{"formula": "AgSbSe", "sg": "No. 62", "xc": "HSE06 hybrid DFT", "heat of formation [eV per atom]": -0.2}
{"formula": "zirconium chromium aluminum carbide ZrCr2AlC2", "sg": "No. 194", "xc": "DFT (PBEsol)", "heat of formation [eV per atom]": -0.3}
{"formula": "BiTe (bismuth monotelluride)", "sg": "No. 225", "measured": "BiTe (P-3m1): formation enthalpy = -34 kJ/mol (298 K, EMF of concentration cells)", "xc": "r2SCAN meta-GGA", "heat of formation [eV per atom]": -0.1}
{"formula": "VZrS3Se", "sg": "No. 6", "xc": "HSE06 hybrid DFT", "remark": "doubtful: it includes the strain energy of another functional's geometry", "heat of formation [eV per atom]": -1.3}
{"formula": "Hg3AsCl3", "sg": "No. 6", "xc": "r2SCAN meta-GGA", "heat of formation [eV per atom]": -0.5}
{"formula": "Co2Pt3 intermetallic", "sg": "No. 12", "xc": "AM05", "remark": "doubtful: it includes the strain energy of another functional's geometry", "heat of formation [eV per atom]": 0.0}
{"formula": "Pb3Cd2S3Se2", "sg": "No. 166", "xc": "r2SCAN meta-GGA", "heat of formation [eV per atom]": -0.7}
{"formula": "TaHf2S2Se4", "sg": "P3m1", "xc": "r2SCAN+rVV10", "heat of formation [eV per atom]": -1.4}